First-principles data

formula	symmetry	system	theory	remark	result	measured
MoSeTe	No. 164	-	rev-vdW-DF2	doubtful	c lattice constant 13.55 Å	-
TeSe	No. 154	antimony substitutional on selenium, doped at 1 in 12, biaxially strained by +1.6% in the (0001) plane	PBE+D3(BJ)	-	c lattice constant 11.00 Å; average distance from the dopant site to its 2 nearest neighbors 2.914 Å; relative change in mean atomic volume -0.025 %	-
Si3C2Ge	I-4m2	N substituting for C, 1 in 10	PBEsol	-	c lattice constant 14.71 Å; average distance from the dopant site to its 4 nearest neighbors 1.943 Å; relative change in mean atomic volume -0.149 %	-
GeSi₃O₈	No. 5	-	PBEsol	doubtful	c lattice constant 6.957 Å	-
Ga₂AlAs₃	No. 44	tin substitutional on arsenic (next to 1 Al and 3 Ga), doped at 1 in 15, biaxially strained by +0.75% in the (001) plane	PBEsol	doubtful	c lattice constant 5.688 Å	-
K2NaCl3	P-3m1	Se substituting for Cl (next to 6 K), under +1.5% of biaxial strain in the (0001) plane ({111} on the underlying cubic axes), 8.33% Se	PBEsol	doubtful	c lattice constant 10.47 Å	-
MoWO₆	No. 99	-	PBE	doubtful	c lattice constant 4.107 Å	-
Hf₃Ti₂N₅	No. 166	zirconium substitutional on hafnium (site 1 of 2), dopant: Zr, 16.7%	PBE	doubtful	c lattice constant 38.30 Å	-
Ti₇NbC₄	No. 160	chlorine substitutional on carbon (next to 1 Nb and 5 Ti), dopant: Cl, 25%	PBE	-	c lattice constant 15.32 Å; average distance from the dopant site to its 6 nearest neighbors 2.370 Å; relative change in mean atomic volume 5.561 %	-
Li₆CuAl	No. 187	silver substitutional on lithium (site 1 of 2), dopant: Ag, 8.33%	r2SCAN	doubtful	c lattice constant 4.609 Å	-
CdZnSSe	No. 156	indium substitutional on cadmium (site 1 of 3), on 1 of 9 sublattice sites	LDA	doubtful	c lattice constant 19.82 Å	-
rhombohedral graphite (C)	R-3m	-	rVV10	doubtful	c lattice constant 10.08 Å	a = 2.46, c = 10.1 Å (graphite, rhombohedral (β), hexagonal axes)
K₂TaNbO₆	No. 123	chlorine substitutional on oxygen (next to 2 Ta), on 1 of 18 sublattice sites	PBEsol	-	c lattice constant 7.957 Å; average distance from the dopant site to its 2 nearest neighbors 2.418 Å; relative change in mean atomic volume 3.959 %	-
CSi9	I-4m2	Mg substituting for Si (site 1 of 5), 1 in 45	PBE	-	c lattice constant 26.58 Å; average distance from the dopant site to its 4 nearest neighbors 2.499 Å; relative change in mean atomic volume -0.119 %	-
GaS	No. 166	lead substitutional on gallium, on 1 of 14 sublattice sites	PBE+D3(BJ)	doubtful	c lattice constant 23.24 Å; relative change in mean atomic volume 3.207 %	-
In₄NSb₃	No. 115	cadmium substitutional on indium (next to 2 N), dopant: Cd, 12.5%	PBEsol	-	c lattice constant 12.37 Å; average distance from the dopant site to its 2 nearest neighbors 2.460 Å; relative change in mean atomic volume -0.611 %	-
YGe₂NbO₈	No. 82	indium substitutional on germanium (site 1 of 2), on 1 of 4 sublattice sites	PBEsol	-	c lattice constant 10.94 Å; average distance from the dopant site to its 4 nearest neighbors 2.131 Å; relative change in mean atomic volume 5.543 %	-
LiRuF₆	No. 148	-	PBE	-	c lattice constant 13.63 Å	a = 5.074, c = 13.524 Å (299 K, synchrotron powder XRD)
CuAu-type LiBi	-	-	r2SCAN	doubtful	c lattice constant 4.231 Å	a = 3.37, c = 4.26 Å (α)
HfSiS	No. 129	-	PBEsol	doubtful	c lattice constant 7.974 Å	a = 3.52, c = 8 Å (tetragonal PbFCl type)
Cd₅S₃Se₂	No. 119	silver substitutional on cadmium (next to 2 S and 2 Se), dopant: Ag, 20%	r2SCAN	doubtful: two programs disagree under PBEsol	c lattice constant 29.75 Å	-
trigonal Se	-	substitutional sulfur, on 1 of 27 sublattice sites	r²SCAN+D3(BJ)	-	c lattice constant 4.994 Å; average distance from the dopant site to its 2 nearest neighbors 2.235 Å; relative change in mean atomic volume -0.169 %	-
LiAuF₆	No. 148	silver substitutional on gold, on 1 of 4 sublattice sites	r2SCAN	-	c lattice constant 13.62 Å; average distance from the dopant site to its 6 nearest neighbors 1.896 Å; relative change in mean atomic volume -0.420 %	-
ScAlN₂	No. 31	-	PBEsol	doubtful	c lattice constant 4.507 Å	-
MoO₃	No. 129	-	PBE	doubtful	c lattice constant 4.282 Å	-
Al₂NP	No. 160	silicon substitutional on aluminum (4-fold site), dopant: Si, 7.14%	PBEsol	doubtful	c lattice constant 17.34 Å	-
ZrTaTe₄	No. 164	bromine substitutional on tellurium (next to 3 Zr), dopant: Br, 25%	rev-vdW-DF2	doubtful	c lattice constant 13.70 Å	-
Sn₂Si₃Ge₅	No. 160	gallium substitutional on tin (site 2 of 2), dopant: Ga, 25%	r2SCAN	doubtful: two programs disagree under PBEsol	c lattice constant 50.17 Å	-
AuCuO	No. 67	-	LDA	-	c lattice constant 4.173 Å	-
MnSO₄	No. 63	-	r2SCAN	doubtful	c lattice constant 6.781 Å	a = 5.267, b = 8.046, c = 6.848 Å (diffraction, on the paper's own axes)
Fe5Co2PtNi2	P4mm	Au substituting for Fe (next to 4 Co, 4 Fe and 4 Ni), 20% Au	PBEsol	doubtful	c lattice constant 16.68 Å	-
NbSiC₂	No. 156	gallium substitutional on silicon (site 2 of 4), dopant: Ga, 25%	PBEsol	doubtful	c lattice constant 21.86 Å; average distance from the dopant site to its 4 nearest neighbors 2.015 Å; relative change in mean atomic volume 2.430 %	-